First-principles data

We ran DFT-PBEsol on TaIrRhNi (space group Pmmm) and found that its formation energy is -0.55 eV/atom. We ran MACE-MPA-0+D3(BJ) (machine-learned potential) on AgBO2 (space group C2/c) and found that its formation energy is -1.60 eV/atom. We ran DFT (r2SCAN) on BaZnS2O8 (space group R-3) and found that its lowest optical phonon at the zone centre (negative if imaginary) is 92.50 cm⁻¹, its mean electronic relative permittivity is 2.825, its long-wavelength refractive index (mean over directions) is 1.681 and its birefringence (extraordinary less ordinary index) is -0.025. When InMnGaF6 (space group P312) (-3% biaxial strain in the (0001) plane) is calculated with DFT (r2SCAN), the net magnetic moment is 0.56 μB/atom. We ran DFT (r2SCAN) on MgAu2SiSe4 (space group Pmn2_1) (remark: doubtful) and found that its mean electron effective mass is 0.42 m_e. When CrCuTe4 (space group P2/m) is calculated with HSEsol, the volume is 25.7 Å³/atom. When ScAu3Al2 (space group P4/mmm) is calculated with hybrid DFT (HSE06), the calculated band gap is 0.00 eV. We ran hybrid DFT (HSE06) on Rb2ZrCl2I4 (space group C2/m) ((001) in-plane biaxial strain of +1.5%) and found that its lattice constant a is 13.40 Å, its lattice constant b is 8.398 Å, its lattice constant c is 6.799 Å, its density is 3.728 g/cm³, its mean distance to the nearest neighbour is 2.875 Å and its shortest distance from Zr to its first shell of neighbours is 2.440 Å. We ran PET-OMat-S (machine-learned potential) on ScCu2Sn3 (space group P6/mmm) (same cell size and shape as ScCu2Al3) and found that its lowest optical phonon at the zone centre (negative if imaginary) is -120.8 cm⁻¹. We ran PBE0-1/3 on SrSnWO6 (space group P312) and found that its elastic constant C33 is 99.23 GPa, its elastic constant C44 is 35.61 GPa, its Poisson's ratio (Hill average) is 0.305, its longitudinal speed of sound in a polycrystal is 5.045 km/s, its transverse speed of sound in a polycrystal is 2.671 km/s and its elastic Debye temperature is 365.5 K. When VMo3Ga2C2 (space group P3m1) is calculated with r²SCAN+SOC, the calculated band gap is 0.00 eV. We ran hybrid DFT (HSE06) on SnSi2Ge2O9 (space group C2) and found that its volume is 12.0 Å³/atom. We ran hybrid DFT (HSE06) on SnMoGe2 (space group Pmc21) (remark: without LO-TO splitting) and found that its highest zone-center phonon frequency is 285 cm-1. We ran MS-B86bl on BaCu2 (space group P6/mmm) and found that its volume is 24.9 Å³/atom. We ran DFT (LDA) on Nb3In (space group Pm-3n) ((110) in-plane biaxial strain of +1%) and found that its volume is 18.0 Å³/atom. When unstrained Nb3In (Pm-3n) is measured, the volume is 18.64 Å³/atom (diffraction). We ran SOGGA11 on Na3ClF2 (space group P-3m1) and found that its bulk modulus is 27 GPa.